Computed values

Formula, Symmetry, System, Method, Result, lab value
ThBi2, P4/nmm, under 2 GPa, PET-OMat-S (machine-learned potential), volume 31.6 Å³/atom, ThBi2 (P4/nmm) at ambient pressure: volume = 31.27 Å³/atom (diffraction)
CdZnTe2, Pmn21, -, MACE-MPA-0 (machine-learned potential), volume 33.2 Å³/atom, -
PbGeSi14, P-42m, -, PBE, volume 21.7 Å³/atom, -
delta-Ni5Ga3, -, +1% uniaxial strain parallel to [100], PBE, longest distance from Ga to its first shell of neighbours 2.825 Å; mean transverse strain -0.410 %, -
MnS (manganous sulfide), I-4m2, +1% biaxial strain parallel to (001), PBEsol, volume 19.4 Å³/atom, unstrained MnS (F-43m): volume = 21.95 Å³/atom (diffraction)
SiC7, P-43m, +2.4% biaxial strain in the (001) plane, GFN1-xTB (tight binding), "energy relative to the unstrained cell 17.84 meV/atom; mean in-plane stress, positive in tension 16.66 GPa", -
CrFePtNi, Pmm2, +1.5% biaxial strain parallel to (100), r²SCAN, "density of states within about 0.4 eV of the Fermi level 0.800 states/eV per atom; spin polarisation near the Fermi level -3.13 %; largest spin moment on one atom 3.193 μB; energy relative to the unstrained cell 6.252 meV/atom; mean in-plane stress, positive in tension 5.345 GPa", -
LiAgSbNi3O8, R3m, -, PBE+U, net moment 0.21 μB/atom, -
ZrSiO4 (zirconium(IV) silicate), P2_1/c, -, r²SCAN, mean distance from the Zr site to its 6 nearest neighbours 2.090 Å, -
Cs4ZnCl6, Im-3m, -, PW91, calculated band gap 3.96 eV, -
HfNb2SnO8, P-4m2, -, MACE-MPA-0 (machine-learned potential), lowest optical phonon at the zone centre (negative if imaginary) -100.7 cm⁻¹, -
ordered Zr0.5Hf0.5O2, I-4m2, -, PBEsol, lowest optical phonon at the zone centre (negative if imaginary) 127.1 cm⁻¹; mean electronic relative permittivity 4.308; long-wavelength refractive index (mean over directions) 2.076; birefringence (extraordinary less ordinary index) -0.036, -